Computed values

LDA predicts that tetragonal Al<sub>2</sub>TlCP (No. 99) has a mean atomic volume of 19 A^3/atom. PBE predicts that antiperovskite PbCa<sub>3</sub>O (at 2 GPa) has a mean atomic volume of 22 A^3/atom. In experiments on PbCa3O (Pm-3m) at ambient pressure, the volume is 22.77 Å³/atom (diffraction). PBEsol predicts that spinel iron diindium tetrasulfide (alternating spin-up and spin-down (001) planes) has a mean atomic volume of 21 A^3/atom. PBEsol predicts that CuMgO2 (P-6m2) has a mean atomic volume of 11 A^3/atom. PBE gives tetragonal ordered LiTa<sub>0.5</sub>Nb<sub>0.5</sub>Se<sub>3</sub> (No. 83) (at 6 GPa) a mean atomic volume of 22 A^3/atom. PBEsol gives Pb2RuSnO6 (P4/mmm) a mean atomic volume of 13 A^3/atom. PBEsol gives ThCr2Si2-type Ni<sub>2</sub>BaAs<sub>2</sub> a mean atomic volume of 19 A^3/atom. PBE gives orthorhombic Ge<sub>3</sub>ZrO<sub>8</sub> (No. 38) a mean atomic volume of 11 A^3/atom. SevenNet-0 (machine-learned potential) predicts that rhombohedral ordered Cd<sub>0.2</sub>Zn<sub>0.8</sub>O (No. 160) has a mean atomic volume of 13 A^3/atom. PBE predicts that wurtzite boron nitride (under uniaxial strain of +1.5% in the [0001] direction) has a mean atomic volume of 6 A^3/atom. As measured, unstrained BN (F-43m) has a volume of 5.91 Å³/atom (diffraction). PBEsol gives tetragonal ordered Sc<sub>0.5</sub>Al<sub>0.5</sub>N (No. 141) a mean atomic volume of 10 A^3/atom. r2SCAN predicts that orthorhombic In<sub>2</sub>Ca<sub>2</sub>O<sub>5</sub> (No. 46) has a mean atomic volume of 14 A^3/atom. PET-OMAD-S (machine-learned potential) predicts that rhombohedral Hg<sub>2</sub>Ge<sub>2</sub>N<sub>3</sub>Cl<sub>3</sub> (No. 146) has a mean atomic volume of 17 A^3/atom. PBEsol predicts that monoclinic TaNSe (No. 14) (under uniaxial strain of -1.6% in the [010] direction) has a mean atomic volume of 14 A^3/atom. rigid-ion Morse (force field) gives GeSiO4 (Cmmm) (-1.5% uniaxial strain along [100]) a mean atomic volume of 9 A^3/atom. PBE+D3(BJ) gives hexagonal ReWS<sub>4</sub> (No. 187) a mean atomic volume of 17 A^3/atom. PBE gives tetragonal Al<sub>2</sub>CuRh (No. 99) (-2% (001) biaxial strain) a mean atomic volume of 14 A^3/atom. r2SCAN gives In2Ga4As5Sb (P3m1) (-1% uniaxial strain along [11-20]) a mean atomic volume of 26 A^3/atom. MACE-MPA-0 (machine-learned potential) predicts that hexagonal SnCo<sub>2</sub> (No. 194) (at 6 GPa) has a mean atomic volume of 13 A^3/atom. As measured, SnCo2 (P63/mmc) at ambient pressure has a volume of 12.62 Å³/atom (diffraction). PBEsol predicts that Ge2STe (P4/mmm) has a mean atomic volume of 23 A^3/atom. PBEsol gives cubic calcium ruthenium trioxide (at 2.5 GPa) a mean atomic volume of 11 A^3/atom. In the lab, CaRuO3 (Pnma) at ambient pressure shows a volume of 11.29 Å³/atom (diffraction). PBE gives cubic perovskite NbBaO<sub>3</sub> (No. 221) a mean atomic volume of 14 A^3/atom. As measured, it has a volume of 13.18 Å³/atom (diffraction). PET-OMAD-S (machine-learned potential) predicts that Li7Sn2 (Cmmm) (+0.5% uniaxial strain along [010]) has a mean atomic volume of 17 A^3/atom. Measurements on unstrained Li7Sn2 (Cmmm) find a volume of 17.84 Å³/atom (diffraction). SevenNet-0+D3(BJ) (machine-learned potential) gives tetragonal ScAgCs<sub>2</sub>Cl<sub>6</sub> (No. 123) (+0.75% (001) biaxial strain) a mean atomic volume of 29 A^3/atom. PBE gives orthorhombic In<sub>6</sub>PNAs<sub>4</sub> (No. 25) (-1.2% (001) biaxial strain) a mean atomic volume of 26 A^3/atom. r2SCAN gives hexagonal Pd<sub>3</sub>Ti<sub>3</sub>GeSi<sub>2</sub> (No. 189) a mean atomic volume of 15 A^3/atom. PBEsol predicts that 4H-carborundum (-1% (10-10) biaxial strain) has a mean atomic volume of 10 A^3/atom. Experiment gives unstrained SiC (24-layer polytype, R3m) a volume of 10.37 Å³/atom (diffraction). r2SCAN gives trigonal ordered Si<sub>0.5</sub>Ge<sub>0.25</sub>Sn<sub>0.25</sub> (No. 156) (under uniaxial strain of +1% in the [0001] direction) a mean atomic volume of 24 A^3/atom. PBE predicts that rhombohedral ZrMnO<sub>3</sub> (No. 161) (remark: not the ground state) has a mean atomic volume of 12 A^3/atom. rigid-ion Morse (force field) gives NiZn5O6 (P3m1) (+2% biaxial strain in the (0001) plane) a mean atomic volume of 12 A^3/atom. PBE gives tetragonal GeSc<sub>2</sub>Te<sub>4</sub> (No. 119) a mean atomic volume of 30 A^3/atom. PET-OMat-S (machine-learned potential) predicts that cubic nickel orthogermanate (Ni<sub>2</sub>GeO<sub>4</sub>) (No. 227) (+0.8% (001) biaxial strain) has a mean atomic volume of 10 A^3/atom.